DFT results

We ran r²SCAN+U shifted to the HSE06 gap on Sr₂Mn₃(HPO₄)₂(PO₄)₂ (P2₁/c) and found that its refractive index at 589 nm for light polarized at 4° to a is 1.66, its index of refraction for b-polarized light (589 nm) is 1.67 and its refractive index (589 nm, nearly ⊥ ab plane) is 1.68.
We ran r²SCAN+rVV10 shifted to the HSE06 gap on FrTaBr6 (C2/c) and found that its refractive index (589 nm, nearly ⊥ ab plane) is 2.26, its index of refraction for b-polarized light (589 nm) is 2.30 and its refractive index at 589 nm for light polarized at 8° to a is 2.32.
We ran r²SCAN+rVV10 shifted to the HSE06 gap on C₁₆H₈F₆ (C2/c) and found that its refractive index at 589 nm for light polarized at 44° to a is 1.48, its principal refractive index at 589 nm (axis inclined 36° to c) is 1.97 and its index of refraction for b-polarized light (589 nm) is 2.02.
We ran r²SCAN+rVV10 shifted to the HSE06 gap on C₁₇H₁₈ClNO (P1̄) and found that its principal refractive index at 589 nm (33° from b) is 1.66, its principal refractive index at 589 nm (axis inclined 25° to c) is 1.70 and its refractive index at 589 nm for light polarized at 50° to a is 1.96.
When Cs₃LaNb₂O₈ (P3̄m1) is calculated with r²SCAN shifted to the HSE06 gap, the no(589 nm) is 1.82 and the nc(589 nm) is 1.85.
In the lab, InP (F-43m) shows a refractive index of 3.05 (at 10000 nm). When InP (P42/mnm) is calculated with r²SCAN+rVV10 shifted to the HSE06 gap, the no(589 nm) is 3.32 and the nc(589 nm) is 3.28.
We ran r²SCAN+U shifted to the HSE06 gap on Sc3VO6 (R-3) and found that its no(589 nm) is 2.06 and its nc(589 nm) is 2.05.
We ran r²SCAN shifted to the HSE06 gap on SrCaCdF₆ (P3̄1c) and found that its no(589 nm) is 1.46 and its nc(589 nm) is 1.43.
When C₁₂H₁₀Br₂O₃ (P1̄) is calculated with r²SCAN+rVV10 shifted to the HSE06 gap, the refractive index at 589 nm for light polarized at 27° to a is 1.64, the principal refractive index at 589 nm (axis inclined 40° to c) is 1.76 and the principal refractive index at 589 nm (46° from b) is 1.92.
When YSc₃C₂S₂ (P3m1) is calculated with r²SCAN shifted to the HSE06 gap, the no(589 nm) is 3.50 and the nc(589 nm) is 3.84.
We ran r²SCAN+rVV10 shifted to the HSE06 gap on PbAmI₄ (C2/m) and found that its refractive index at 589 nm nearly normal to the bc plane is 2.32, its principal refractive index at 589 nm (axis inclined 3° to c) is 2.45 and its index of refraction for b-polarized light (589 nm) is 2.72.
When DyYN₂ (P4/mmm) is calculated with r²SCAN shifted to the HSE06 gap, the no(589 nm) is 2.96 and the nc(589 nm) is 2.95.
We ran r²SCAN+rVV10 shifted to the HSE06 gap on ordered Sb₂Se₁.₅S₁.₅ (Pmc2₁) and found that its refractive index along the a axis at 589 nm is 5.56, its index of refraction for b-polarized light (589 nm) is 4.79 and its nc(589 nm) is 4.02.
When Ag₂BiSbS₄ (Imma) is calculated with r²SCAN shifted to the HSE06 gap, the refractive index along the a axis at 589 nm is 5.11, the index of refraction for b-polarized light (589 nm) is 4.76 and the nc(589 nm) is 4.97.
When Fr2Cu2TiTe4 (C222) is calculated with r²SCAN+rVV10 shifted to the HSE06 gap, the refractive index along the a axis at 589 nm is 3.51, the index of refraction for b-polarized light (589 nm) is 3.14 and the nc(589 nm) is 3.41.
We ran r²SCAN+rVV10 shifted to the HSE06 gap on Na₂TlGdI₆ (C2) and found that its refractive index along the a axis at 589 nm is 1.94, its index of refraction for b-polarized light (589 nm) is 1.96 and its RI (λ = 589 nm, ⊥ ab plane) is 1.97.